How well do first-principles methods describe Tb3FeGaS7 (P63)?

### Volume
| source | value | notes |
|---|---|---|
| expt. | 20.47 Å³/atom | 173 K, diffraction |
| r²SCAN | 20.62 Å³/atom | calculated |
| GGA-PBE | 20.64 Å³/atom | calculated |

### Lattice constant c
| source | value | notes |
|---|---|---|
| expt. | 6.09 Å | powder XRD |
| expt. | 6.102 Å | 173 K, X-ray diffraction |
| GGA-PBE | 6.149 Å | calculated |

### Lattice constant a
| source | value | notes |
|---|---|---|
| expt. | 9.641 Å | 173 K, diffraction |
| expt. | 9.633 Å | powder XRD |
| GGA-PBE | 9.646 Å | calculated |